Simulation summary

DFT-HSE06 run on Ta₂Co [I4/mcm, tetragonal] finished: volume = 15 Å³ per atom [expt.: volume = 15.49 Å³/atom (diffraction)]
DFT-HSE06 run on Cs₃TaSe₂Po₂ [Fmm2, orthorhombic] finished: lattice constant a = 11.91 Å, lattice constant b = 13.68 Å, lattice constant c = 9.420 Å, density = 5.000 g/cm³, mean distance to the nearest neighbour = 2.933 Å
PET-OMat-S (machine-learned potential) run on ordered Ga₀.₈In₀.₂ [C2/m, monoclinic] finished: lowest optical phonon at the zone centre (negative if imaginary) = 45.33 cm⁻¹
DFT-PBEsol run on Ru2Co3 [C2/m] finished: net moment = 0.9 μB per atom
MS0 run on TiAs [P6₃/mmc, hexagonal] finished: calculated band gap = 0.0 eV
DFT-r2SCAN run on CSi9 [R3m] finished: density of states within about 0.2 eV of the Fermi level = 0.031 states/eV per atom
DFT-PBEsol run on LaAlIn₂O₆ [R-3, rhombohedral] finished: energy of formation = -2.4 eV per atom
DFT-HSE06 run on SrCu₂Te₂ [P-3m1, trigonal] finished: calculated smallest direct gap = 1.985 eV
DFT-r2SCAN run on CaPt₃Cu₂ [P6/mmm, hexagonal], on the lattice of BaPt3Cu2 finished: calculated band gap = 0.0 eV
DFT-r2SCAN run on Ba₂Ca₄SeS₅ [C2/m, monoclinic] finished: hole mass (harmonic mean over directions) = 0.538 m_e, highest zone-centre vibration of the computed cell = 270.9 cm⁻¹
B3PW91 run on AlRhF₆ [R-3, rhombohedral], +1.5% uniaxial strain along [1-100] finished: calculated smallest direct gap = 4.495 eV
PBEsol+SOC run on Nb₂Pb [I4/mmm, tetragonal] finished: volume = 19 Å³ per atom
DD-r²SCANH run on PdPbBr₆ [R-3m, rhombohedral] finished: calculated smallest direct gap = 1.149 eV
DFT-PBEsol run on TiRuPdGa [I-4m2, tetragonal] finished: elastic constant C13 = 171.2 GPa, elastic constant C33 = 282.1 GPa, elastic constant C44 = 97.64 GPa, Drude plasma energy (mean over directions) = 4.372 eV, Drude plasma energy (in the basal plane) = 1.380 eV, Drude plasma energy (along c) = 7.317 eV
GAM run on ordered In₀.₆Al₀.₄P₀.₄Sb₀.₆ [R3m, rhombohedral] finished: volume = 30 Å³ per atom
DFT-PBEsol run on Ba₆BiSb₂Br₃ [C2/m, monoclinic] finished: shear modulus (Hill average) = 12.82 GPa, Young's modulus (Hill average) = 32.30 GPa, highest zone-centre vibration of the computed cell = 115.6 cm⁻¹, energy of mixing from Ba2SbBr and Ba2BiBr in the R-3m structure = 0.290 meV/atom, Poisson's ratio (Hill average) = 0.260, longitudinal speed of sound in a polycrystal = 2.770 km/s